Calculated properties

Calculations on Ca4As2BrI (R-3m) (+3% shear strain between [11-20] and [1-100]) with HSE06 yield a theoretical band-gap energy of 2.15 eV.
Calculations on AlPt$_{2}$SbZr$_{2}$ (I$\bar{4}$2d) with DSH yield a theoretical band-gap energy of 1.28 eV.
With HISS, we obtain for ordered Sn$_{2.5}$Si$_{0.5}$Pb$_{2}$ (R3m) a theoretical band-gap energy of 0.00 eV.
When unstrained RuSi (P213) is measured, the band gap is 0.31 eV (activated resistivity). Calculations on B20 RuSi (-3% biaxial strain in the (111) plane) with HSE06 (remark: doubtful) yield a theoretical band-gap energy of 0.53 eV.
Calculations on Ag$_{2}$CuZn (C2/m) with AM05 yield a theoretical band-gap energy of 0.00 eV.
Calculations on PdPbF6 (R-3) (+2% biaxial strain in the (0001) plane, other dimensions held) with optB88-vdW yield a theoretical band-gap energy of 1.63 eV.
With PBEsol0, we obtain for AsAu$_{2}$Cs$_{3}$PRb (Pm) a theoretical band-gap energy of 2.02 eV.
With LDA, we obtain for calcium titanate-type Al$_{2}$MgO$_{4}$ (+0.5% uniaxial strain along [001]) a theoretical band-gap energy of 5.16 eV.
With DD-PBE0, we obtain for MgTe$_{3}$Zn$_{2}$ (Pmn2$_{1}$) a theoretical band-gap energy of 2.42 eV.
Measurements on unstrained PTa (I41md) find a band gap of 0 eV (metallic, no gap). Calculations on PTa (I4$_{1}$md) (-0.8% biaxial strain in the (001) plane) with HSE06 yield a theoretical band-gap energy of 0.00 eV.
Calculations on Al$_{2}$Ga$_{3}$InP$_{6}$ (Cm) with PBEsol yield a theoretical band-gap energy of 1.35 eV.
With AM05, we obtain for Na2CdPbS2Se2 (Fmm2) a theoretical band-gap energy of 0.15 eV.